DFT results

In4Te2SeS (P3m1) was studied in optB86b-vdW (remark: doubtful: the gap is so narrow that the bands may be crossed or inverted), where its calculated smallest valence-to-conduction band gap at the same k-point equals 0.180 eV.

Within r²SCAN, marcasite-type ruthenium diarsenide (+1.5% uniaxial strain along [010]) is found to have a calculated smallest valence-to-conduction band gap at the same k-point of 0.944 eV.

Within HSE06@PBE, In1 Na1 Te2 (I4/mcm) is found to have a calculated smallest valence-to-conduction band gap at the same k-point of 1.420 eV.

Within GGA-PBEsol, wurtzite lithium fluoride (+1% biaxial strain in the (11-20) plane) is found to have a calculated smallest valence-to-conduction band gap at the same k-point of 7.564 eV. Experimentally, unstrained LiF (Fm-3m) has a band gap of 14.2 eV (bulk).

wurtzite GaAs (P63mc) was studied in AM05, where its calculated smallest valence-to-conduction band gap at the same k-point equals 0.373 eV. In the lab, GaAs (zincblende, F-43m) shows a band gap of 1.43 eV.

Pb4 S4 Se1 Zn1 (Cm) (on the lattice of Pb4CdS4Se) was studied in HSE06@PBE, where its calculated smallest valence-to-conduction band gap at the same k-point equals 1.479 eV.

trigonal elemental selenium (P3_221) (+1.6% biaxial strain in the (0001) plane) was studied in PBE+D3(BJ), where its calculated smallest valence-to-conduction band gap at the same k-point equals 0.676 eV. Experimentally, unstrained Se (P3221) has a smallest direct gap of 1.95 eV (at an unstated temperature).

Within GW (G₀W₀@PBE), CsRbCl2 (P4/mmm) is found to have a calculated smallest valence-to-conduction band gap at the same k-point of 7.602 eV.

ZrTi3O8 (P-4m2) was studied in GGA-PBE, where its calculated smallest valence-to-conduction band gap at the same k-point equals 2.226 eV.

tin monocarbide (P3m1) was studied in GGA-PBE, where its calculated smallest valence-to-conduction band gap at the same k-point equals 0.706 eV.

In2 N3 Y1 (Immm) (+0.8% biaxial strain in the (001) plane) was studied in HSE06@PBE, where its calculated smallest valence-to-conduction band gap at the same k-point equals 1.351 eV.

Within r²SCAN, beta-trigermanium tetranitride is found to have a calculated smallest valence-to-conduction band gap at the same k-point of 2.675 eV.